Calculated properties

## orthorhombic ordered Mo0.5W0.5Si2 (No. 65)
GGA-PBE results
mixing enthalpy with respect to I4/mmm WSi2 and I4/mmm MoSi2: -1.622 meV per atom
ν_H: 0.162
longitudinal sound velocity v_l (polycrystalline): 7.591 km/s
aggregate shear-wave velocity V_S: 4.821 km/s
θ_D from elastic constants: 660.7 K

## CuAu-ordered silver indium selenide
r²SCAN results
elastic constant C44: 18.09 GPa
ν_H: 0.378
longitudinal sound velocity v_l (polycrystalline): 3.519 km/s
aggregate shear-wave velocity V_S: 1.559 km/s
θ_D from elastic constants: 172.5 K
measured: AgInSe2 (chalcopyrite, I-42d): Debye temperature 138 K (single crystal); AgInSe2 (tetragonal chalcopyrite, I-42d): longitudinal speed of sound 3.296 km/s (ceramic, ultrasonic resonance interference), transverse speed of sound 1.515 km/s (ceramic, ultrasonic resonance interference)

## trigonal Ga2BSbAs2(11-20) surface (No. 156), 3.9 Å thick
GGA-PBEsol results
specific surface energy: 0.61 J/m^2

## monoclinic CdHgZnTe3 (No. 8)
GGA-PBE results
formation energy per atom: -0.34 eV per atom

## double perovskite Cs2InBiCl6
PBE+SOC results
calculated band-gap energy: 0.40 eV

## trigonal YScAlN3(11-20) surface (No. 156), 8.0 Å thick
GGA-PBE results
electron affinity (EA): 2.15 eV

## Pb2RuTaO6 (P4/mmm)
r²SCAN results
net spin moment: 0.10 μB/atom

## orthorhombic Cd3SSe2 (No. 36)
Stillinger-Weber (force field) results
volume: 26.7 A^3/atom